{"compound": "SiICl", "space_group": "C2/m", "method": "hybrid DFT (HSE06)", "calculated band gap [eV]": 2.0}
{"compound": "AuGeAs", "space_group": "C2, no. 5", "method": "optB86b-vdW", "calculated band gap [eV]": 0.0}
{"compound": "half-Heusler ZrRuSb", "system": "compare: mixture", "method": "LDA against the same mixture", "energy in LDA above the mixture of its competing phases [meV per atom]": 81}
{"compound": "Li5OBr3", "space_group": "Immm", "method": "PBE0", "calculated band gap [eV]": 6.5}
{"compound": "Tl₂ZnSe₂", "space_group": "P4̄m2, no. 115", "method": "r2SCAN+rVV10", "volume [Å³ per atom]": 27}
{"compound": "AlB2-type MnB₂", "method": "DFT (r2SCAN)", "formation energy [eV per atom]": -0.3, "measured": "formation enthalpy -94.2 kJ/mol (298 K)"}
{"compound": "Ag₂SeO₃", "space_group": "Cm, no. 8", "method": "rev-vdW-DF2", "magnetic moment [μB per atom]": 0.0}
{"compound": "LuRu3B2", "space_group": "P6/mmm", "method": "a learned potential, harmonic, on a structure that the potential relaxed and DFT didn't", "lowest optical phonon at Γ (negative if imaginary) by a learned potential [cm⁻¹]": -34, "highest phonon at Γ without the LO shift by a learned potential [cm⁻¹]": 647, "lowest phonon among the waves that double the cell (negative if imaginary) by a learned potential [cm⁻¹]": 28, "most imaginary phonon (negative, or 0 if there is none) by a learned potential [cm⁻¹]": -34, "top of the phonon spectrum by a learned potential [cm⁻¹]": 719}
{"compound": "Cs₂Al[B(OH)₄](OH)₄", "space_group": "P4₂/n, no. 86", "method": "DFT (r2SCAN)", "magnetic moment [μB per atom]": 0.0}
{"compound": "Na3Li4Mg3Cl13", "space_group": "P63", "method": "DFT (r2SCAN)", "electronic permittivity": 2.36, "lowest optical vibration at Γ [cm⁻¹]": 41, "highest vibration at Γ, with the longitudinal shift [cm⁻¹]": 458, "mean frequency of the polar vibrations [cm⁻¹]": 111}
{"compound": "Ba₁₀V₆O₂₅", "space_group": "P6̄, no. 174", "method": "DFT (r2SCAN)", "density [g/cm³]": 4.61, "energy above competing phases [meV/atom]": 22, "cohesive energy [eV/atom]": 6.02}
{"compound": "infinite-layer SrFeO₂", "space_group": "P4/mmm, no. 123", "method": "r2SCAN+rVV10", "magnetic moment [μB per atom]": 0.0}
{"compound": "TiRh₆SiB₃", "space_group": "P6̄m2, no. 187", "method": "DFT (r2SCAN)", "calculated band gap [eV]": 0.0}
{"compound": "MoP₂", "space_group": "P6̄m2, no. 187", "method": "PBEsol, Reuss's bound at 300 K", "Reuss bulk modulus at 300 K by PBEsol [GPa]": 137.7, "measured": "MoP2 (Cmc21): bulk modulus 238 GPa (equation-of-state fit to compression data)"}
{"compound": "Ta₃Mo₃BeSn₂", "space_group": "P6̄2m, no. 189", "method": "DFT (r2SCAN)", "magnetic moment [μB per atom]": 0.0}
{"compound": "tetragonal SnF₂", "method": "DFT (r2SCAN)", "magnetic moment [μB per atom]": 0.0}
{"compound": "NaSn₅", "space_group": "P4̄2₁m, no. 113", "method": "DFT (r2SCAN)", "plasma energy in r2SCAN [eV]": 4.36, "resistivity at 300 K of a square wire 8 nm wide in r2SCAN [μΩ cm]": 35.2, "phonon-limited resistivity at 77 K by Ziman's formula in r2SCAN [μΩ cm]": 8.54, "rise of the phonon-limited resistivity with temperature at 300 K in r2SCAN [% per K]": 0.341, "Drude lifetime of the electrons at 300 K in r2SCAN [fs]": 6.7, "ratio of the highest to the lowest resistivity by direction": 10.55}
{"compound": "MoTc3Al2B4", "space_group": "Amm2", "method": "DFT (r2SCAN)", "magnetic moment [μB per atom]": 0.0}
{"compound": "FeCoAs", "space_group": "P6̄2m, no. 189", "method": "DFT (r2SCAN)", "density [g/cm³]": 8.43, "energy above competing phases [meV/atom]": 201, "cohesive energy [eV/atom]": 4.12, "states at Fermi level [per eV per atom]": 0.28}
{"compound": "Li₄CuBeSi₂", "space_group": "P6̄m2, no. 187", "method": "linear response in r2SCAN", "electron-phonon coupling λ": 0.29}
{"compound": "ScZr₂In", "space_group": "P4/mmm, no. 123", "method": "DFT (r2SCAN)", "density [g/cm³]": 6.35, "cohesive energy [eV/atom]": 4.74, "states at Fermi level [per eV per atom]": 0.896}
{"compound": "ThP₂S₆", "space_group": "P4₂/m, no. 84", "method": "HSE06+D3", "calculated least direct gap [eV]": 3.73, "density [g/cm³]": 3.62, "energy above competing phases [meV/atom]": -20}
{"compound": "RuCu₂AlSi", "space_group": "P4/nmm, no. 129", "method": "DFT (PBEsol)", "volume [Å³ per atom]": 12}
{"compound": "Ti₂Ga₃", "space_group": "P4/m, no. 83", "method": "r2SCAN+rVV10", "density [g/cm³]": 6.61, "energy above competing phases [meV/atom]": -6, "cohesive energy [eV/atom]": 4.31, "states at Fermi level [per eV per atom]": 0.51}
{"compound": "Hf17Pd17Sn16H4", "space_group": "I-4", "method": "DFT (r2SCAN)", "density [g/cm³]": 10.43, "energy above competing phases [meV/atom]": 50, "cohesive energy [eV/atom]": 5.12}
{"compound": "Zr₅AgSn₃", "space_group": "P6₃/mcm, no. 193", "method": "DFT (r2SCAN)", "calculated band gap [eV]": 0.0}
{"compound": "AcGaO₃", "space_group": "R3̄c, no. 167", "method": "hybrid DFT (HSE06)", "calculated least direct gap [eV]": 5.03, "density [g/cm³]": 9.35}
{"compound": "Ba₂HfZrO₆", "space_group": "P4/mmm, no. 123", "method": "DD-r2SCANH with spin-orbit coupling", "excess of the least direct gap over the band gap by DD-r2SCANH [eV]": 0.14}
{"compound": "Li₂SrBi₂", "space_group": "P4/nmm, no. 129", "method": "r2SCAN+rVV10, for the best-conducting or the mean polarisation", "energy of the lowest plasmon for the best-conducting or the mean polarisation [eV]": 2.08}
{"compound": "NaLi₂VO₄", "space_group": "Pmn2₁, no. 31", "method": "r2SCAN+rVV10", "formation energy [eV per atom]": -2.5}
{"compound": "K2ThMo3O12", "space_group": "C2/c", "system": "window: 120 400", "method": "DFT (r2SCAN)", "remark": "with a line 82% as strong at 340 cm⁻¹", "strongest Raman line between 120 and 400 cm⁻¹ [cm⁻¹]": 316}
{"compound": "TlOBr", "space_group": "Pmmn, no. 59", "method": "r2SCAN+rVV10", "hole mass in the heaviest direction [mₑ]": 5.84, "holes' distance to the next band at their edge [eV]": 0.14, "electrons' least distance to the next band, among the states near their edge [eV]": 2.31, "holes' least distance to the next band, among the states near their edge [eV]": 0.00, "mean electron mass within the layers [mₑ]": 0.21}